First-principles data

| Crystal | Symmetry | System | Functional | Remark | Volume [Å³ per atom] | experimental value |
|---|---|---|---|---|---|---|
| Te₈O | C2, No. 5 | - | DFT (PBEsol) | - | 29.0 | - |
| ReSnS₂Te₂ | Imm2, No. 44 | +0.5% biaxial strain in the (100) plane | PET-OMat-S (machine-learned potential) | - | 28.9 | - |
| Mn3Ni6InGa2 | P-3m1 | +1.2% biaxial strain in the (0001) plane | DFT (PBE) | - | 13.0 | - |
| CoCuAl₂ | R3m, No. 160 | +1% biaxial strain in the (10-10) plane | EAM (force field) | - | 14.2 | - |
| Ni₃Cu | I4/mmm, No. 139 | -3% uniaxial strain along [110] | MEAM (force field) | - | 11.0 | - |
| Zr₂CSn MAX phase | P6₃/mmc, No. 194 | +0.8% uniaxial strain along [11-20] | DFT (r2SCAN) | - | 18.2 | - |
| MnTe | Fm3̄m, No. 225 | +0.5% biaxial strain in the (111) plane | DFT (PBEsol) | not the ground state | 21.9 | unstrained MnTe (P63/mmc): volume = 25.70 Å³/atom (300 K, diffraction) |
| orthorhombic HgO | - | - | DFT-LDA | - | 14.3 | volume = 16.07 Å³/atom (diffraction) |